DFT results

Formula & Space group & System & Method & Remark & Result & expt. \\
\hline
Mn$_4$Rh$_4$CuIr$_3$Si$_4$ & P$\bar{4}$3m, No. 215 & - & HSE & doubtful: it includes the strain energy of another functional's geometry & formation energy -0.7 eV/atom & - \\
iron selenide & P6$_3$/mmc, No. 194 & - & GGA-PBEsol & not the ground state & density 7.582 g cm⁻³; average nearest-neighbour interatomic distance 2.499 Å; lattice parameter a 3.158 Å; cell length c 6.836 Å; mean Fe-site bond distance (CN = 6) 2.499 Å & density = 6.7 g/cm³ (hexagonal, 298 K), a = 3.637, c = 5.958 Å (NiAs type) \\
Ta$_4$RhFe$_3$ & P4/mmm, No. 123 & +2.25% [100]/[001] shear strain & GGA-PBEsol & - & net magnetic moment μ 0.4 μ_B/atom & - \\
RhCo3Ag3Pt & P-4m2 & - & MACE-MPA-0 (machine-learned potential) & without LO-TO splitting & highest phonon wavenumber at q = 0 (without LO–TO splitting) 199 cm-1 & - \\
Sr$_2$Si$_3$ & Cmcm, No. 63 & biaxial ε$_∥$ = -2.4%, (001) plane & r²SCAN & doubtful & density of states within about 0.2 eV of the Fermi energy 0.482 states/eV per atom & - \\
AgGa$_2$S$_3$Br & Cm, No. 8 & - & PET-MAD-S 1.6 (machine-learned potential) & - & V/N 24 Å3/atom & - \\
barium carbonate & R32, No. 155 & - & HSE & - & theoretical band gap 6.0 eV & - \\
wadsleyite (Mg2SiO4) & Imma & at 20 GPa & HSE06+BSE & - & optical reflectivity at a wavelength of 589 nm 6.995 %; RI at 589 nm 1.719 & Mg2SiO4 (β, Imma) at ambient pressure: refractive index = 1.702 (polycrystal, at 589 nm, mean index, very fine-grained pseudo-isotropic sample) \\
Ge$_2$Si$_5$C & P3m1, No. 156 & - & GFN1-xTB (tight binding) & - & V/N 20 Å3/atom & - \\
Sc$_9$In$_2$GaN$_3$ & P$\bar{3}$m1, No. 164 & - & PET-OMat-S (machine-learned potential) & - & formation energy -1.2 eV/atom & - \\
Ta$_3$NbO$_6$ & P$\bar{1}$, No. 2 & +1.2% uniaxial deformation along [100] & r²SCAN & doubtful & CBM effective mass 1.94 m_e & - \\
BaScAgSe$_3$ & P2$_1$/m, No. 11 & - & r²SCAN & - & V/N 26 Å3/atom & - \\
beta-acetonitrile (C$_2$H$_3$N) & Cmc2$_1$, No. 36 & - & HSE06+D3 & - & lattice parameter a 6.005 Å; cell length b 5.199 Å; cell length c 7.741 Å; density 1.128 g cm⁻³; average nearest-neighbour interatomic distance 1.112 Å; minimum distance from N to its nearest neighbors 1.155 Å & a = 6.187, b = 5.282, c = 7.887 Å (206 K, diffraction, on the paper's own axes) \\
In$_4$Ga$_2$Se$_5$S & P3m1, No. 156 & +1.2% uniaxial deformation along [1$\bar{1}$00] & HSE06+D3 & - & strain averaged over the two transverse directions -0.312 % & - \\
HfTi$_4$N$_5$ & Immm, No. 71 & - & PET-OMat-S (machine-learned potential) & - & V/N 10 Å3/atom & - \\
Ta$_2$W$_4$C$_3$N$_3$ & P3m1, No. 156 & - & HSE & - & bulk elastic modulus 394 GPa & - \\